Simulation summary

orthorhombic Cr2LuO8Y (space group F222); r2SCAN+U shifted to the HSE06 gap; calculated onset above band gap: 0.40 eV; onset of direct absorption at 10 per μm: 2.32 eV; direct absorption at 589 nm: 0.00 per μm; efficiency of an ideal solar cell 0.5 μm thick by direct absorption: 9.4 %
tetragonal Ta2W (space group I4/mmm); r²SCAN; electrons per atom (filled shells, Ta 5d): 4.0; band centre from the Fermi level (filled shells, Ta 5d): -1.95 eV; electrons per atom (filled shells, W 5d): 5.0; band centre from the Fermi level (filled shells, W 5d): -2.03 eV
K2ReBr4Cl2 (space group C2/m); r2SCAN+rVV10; volume: 29 Å³ per atom
tetragonal CoGaHf4 (space group P4/mcc); r²SCAN; states at the Fermi level: 1.17 per eV per atom
tetragonal NiRh2Sn (space group I4/mmm), 119Sn Mössbauer resonance; r²SCAN; isomer shift against CaSnO3 or SnO2 (Sn): 1.32 mm/s; quadrupole splitting (Sn): 0.34 mm/s; field gradient Vzz (Sn): -4.16 ×10²¹ V/m²; field gradient's asymmetry (Sn): 0.00
La3YS4 (space group Cmmm); r²SCAN; shear modulus: 41.5 GPa; Young's modulus: 108 GPa; Poisson ratio: 0.29; density: 5.39 g/cm³; hydrostatic bulk modulus: 87.1 GPa; universal anisotropy index: 2.6
C13H14N2O6 (space group P1); r2SCAN+rVV10; volume: 9 Å³ per atom [experiment: volume 9.85 Å³/atom (295 K, diffraction)]
tetragonal AcNaPb2S4 (space group I4/mmm); r2SCAN shifted to the HSE06 gap+SOC; calculated onset above band gap: 0.12 eV; onset of direct absorption at 10 per μm: 1.82 eV; direct absorption at 589 nm: 21 per μm; efficiency of an ideal solar cell 0.5 μm thick by direct absorption: 17.9 %